First-principles data

GaSbO3 in R-3 by the study of doping limits (r2SCAN+rVV10, against HSE06's band edges) => p-type doping limit above the valence-band top 1.13 eV
zinc fluorosilicate in R-3 by r2SCAN+rVV10 => energy of formation -3.15 eV/atom
Li4PtAg4Sn3 in P3m1 by r²SCAN => net moment 0.00 μB/atom
β-lithium orthotantalate by r²SCAN => net moment 0.00 μB/atom
NbPbTiW in I4/mmm by r²SCAN => energy above competing phases 85 meV/atom
RbRhS2 in R-3m by r2SCAN+rVV10 => energy of formation -0.93 eV/atom
silica in P-1 by r²SCAN => shear modulus 20 GPa, Young's modulus 46 GPa; vs experiment: SiO2 (P3121): shear modulus = 44.3 GPa (295 K, Voigt-Reuss-Hill average of measured elastic constants); SiO2 (amorphous): Young's modulus = 70 GPa (bulk)
GaITe in Pnma by r2SCAN+D4 => shear modulus 10 GPa, Young's modulus 26 GPa
CaIrO3 in P21/m by r²SCAN (remark: with most of the surface rearranged) => mean surface energy of the equilibrium shape 1.43 J/m², share of the equilibrium shape on its main form of face 14 %, flatness of the equilibrium shape 1.15, elongation of the equilibrium shape 1.01, sphericity of the equilibrium shape 0.95, formation energy of a 5 nm particle -1.726 eV per atom
NNiZr3 in Cmcm, (0 2 3) slab, spin polarisation off by r²SCAN => work function 4.00 eV
Mg2O5W in Cmcm by r²SCAN => energy of formation -2.66 eV/atom
titanium dioxide(H) by r2SCAN+U => net moment 0.00 μB/atom